Simulation summary

Crystal & Space group & System & experimental value & Method & Bulk modulus B$_0$ [GPa] \\
\hline
rock-salt SnTe & Fm$\bar{3}$m, cubic & - & bulk modulus = 43.5 GPa (cubic, 300 K) & AM05 & 45 \\
L12-ordered AuCu$_3$ & - & same cell size and shape as Co$_3$Au & unstrained AuCu3 (Pm-3m): bulk modulus = 152 GPa & EAM (force field) & 106 \\
TiCu$_2$MgO$_4$ & P$\bar{6}$m2, hexagonal & - & - & rigid-ion Morse (force field) & 153 \\
ordered Cd$_{0.5}$Zn$_{0.5}$O & P$\bar{4}$m2, tetragonal & - & - & MACE-MPA-0 (machine-learned potential) & 109 \\